With SevenNet-0 (machine-learned potential), we obtain for LiAgCl2 in R-3m an energy of formation of -1.17 eV per atom. Measurements on BaZrO3 (Pm-3m) find a smallest direct gap of 4.89 eV (cubic perovskite, UV-visible transmittance). Calculations on cubic BaZrO3 with PBE0@PBE yield a calculated smallest direct gap of 6.017 eV. With LDA, we obtain for MgSnAs2 in R3m (under uniaxial strain of +3% in the [0001] direction, other dimensions fixed) (remark: doubtful) a density of states within about 0.2 eV of the Fermi level of 0.120 states/eV per atom. Calculations on V9Co3InGa3 in Pm with PBE yield a lattice constant a of 4.772 Å, a lattice constant b of 4.689 Å, a lattice constant c of 9.589 Å and a β of the conventional cell of 90.10 °. With PBEsol, we obtain for a 2D sheet of VSnS4 (ε_biax = -1% in plane) a net moment of 0.10 μB per atom. Calculations on Si3C2 in Cm with PBE yield a lattice constant a of 18.13 Å, a lattice constant b of 2.920 Å, a lattice constant c of 4.691 Å, a density of 2.994 g/cm³, a mean distance to the nearest neighbour of 1.858 Å and a β of the conventional cell of 104.7 °. With optB88-vdW, we obtain for ZrSSe in P-6m2 (remark: doubtful) a density of states within about 0.2 eV of the Fermi level of 0.189 states/eV per atom. Calculations on Zr4IrCu3 in P4/mmm with RPBE yield a density of states within about 0.2 eV of the Fermi level of 1.039 states/eV per atom. Calculations on In2GaSb3 in C222 with PBE+D3 yield an energy relative to the I-4m2 order of -2.929 meV/atom. In the lab, Ti (P63/mmc) shows a C13 of 69 GPa (α, hexagonal close-packed, single crystal, 298 K, adiabatic), a C33 of 180.7 GPa (hcp, single crystal, 298 K), a C44 of 46.7 GPa (hcp), a Poisson's ratio of 0.32 (α hcp), a longitudinal speed of sound of 6.07 km/s (polycrystal, 295 K) and a transverse speed of sound of 3125 m/s (298 K). Calculations on alpha-Ti in P6_3/mmc with PBEsol yield an elastic constant C13 of 82.10 GPa, an elastic constant C33 of 199.6 GPa, an elastic constant C44 of 41.80 GPa, a Poisson's ratio (Hill average) of 0.332, a longitudinal speed of sound in a polycrystal of 6.123 km/s and a transverse speed of sound in a polycrystal of 3.072 km/s. Calculations on CSi2 in P3m1 with PBEsol yield a density of states within about 0.4 eV of the Fermi level of 0.328 states/eV per atom. Measurements on unstrained Cu2CdSnSe4 (I-42m) find a band gap of 0.89 eV. With PBEsol, we obtain for stannite-type Cu2CdSnSe4 (-0.8% biaxial strain parallel to (001)) a calculated band gap of 0.00 eV. Calculations on CdSn3Cu2O6 in P4mm (-1.5% biaxial strain in the (001) plane) with PBE+D3 (remark: doubtful) yield a largest spin moment on one atom of 0.000 μB. Calculations on HgIn2S4 in P-42m with PBE (remark: doubtful) yield a static permittivity of 13.0. With PET-OMat-S (machine-learned potential), we obtain for RhRu2Ni in P3m1 (remark: without LO-TO splitting) a top optical phonon of 272 cm⁻¹. With GFN1-xTB (tight binding), we obtain for PdNi3Si4 in Pm (+1.5% biaxial strain in the (100) plane) (remark: doubtful: it relaxed to a cell whose proportions differ from the given one's by over 8%) a volume of 14.6 Å³ per atom.